Computed values

Sn2HfTiO6 (Pmm2) | MACE-MPA-0 (machine-learned potential) | average volume per atom: 14.2 Å³ per atom
ZnAl2O4 spinel (Fd-3m) | LDA | calculated E_g^dir: 4.188 eV
L12 YPt3 (Pm-3m) | PET-OMat-S (machine-learned potential) | average volume per atom: 17.5 Å³ per atom; vs experimental value: volume 16.84 Å³/atom (diffraction)
AgO (P4_2/mmc), +1.5% (001) biaxial strain, out-of-plane dimension fixed | PET-OMat-S (machine-learned potential) (remark: without LO-TO splitting) | highest optical phonon frequency at Γ: 409 cm^-1
SnSi2Ge3 (Imm2) | GFN1-xTB (tight binding) (remark: without LO-TO splitting) | highest optical phonon frequency at Γ: 351 cm^-1
PtSi (P6_3/mmc) | PBE (remark: doubtful: it includes the strain energy of another functional's geometry) | ΔH_f: -0.54 eV atom⁻¹; vs experimental value: PtSi (Pnma): formation enthalpy -120 kJ/mol (298.15 K)
ordered Hf0.25Ti0.75N (P4/mmm), (001)-plane biaxial strain: -0.5% | GFN1-xTB (tight binding) | average volume per atom: 9.4 Å³ per atom
Fe2Co3Pd3 (Fmmm) | PBEsol | total magnetic moment per atom: 1.48 μ_B/atom
La3ScGe3 (P-6m2) | LDA | ΔH_f: -0.71 eV atom⁻¹
hexagonal BN, (0001)-plane biaxial strain: -1% | GFN1-xTB (tight binding) | calculated bandgap energy: 3.44 eV; vs experimental value: unstrained BN (hexagonal, P63/mmc): band gap 6.4 eV (approximate)
MoAl5 (P6_322), uniaxial strain ∥ [0001]: -1% | PBEsol | N(E) within ~0.4 eV of E_F: 0.199 states/eV per atom | strain energy per atom: 1.222 meV/atom | uniaxial stress (tension positive): -2.647 GPa
LiCrRu2 (Fm-3m), +1% biaxial strain in the (001) plane, other dimensions held | PET-MAD-S 1.6 (machine-learned potential) | lowest optical phonon frequency at Γ (imaginary shown as negative): 140.8 cm^-1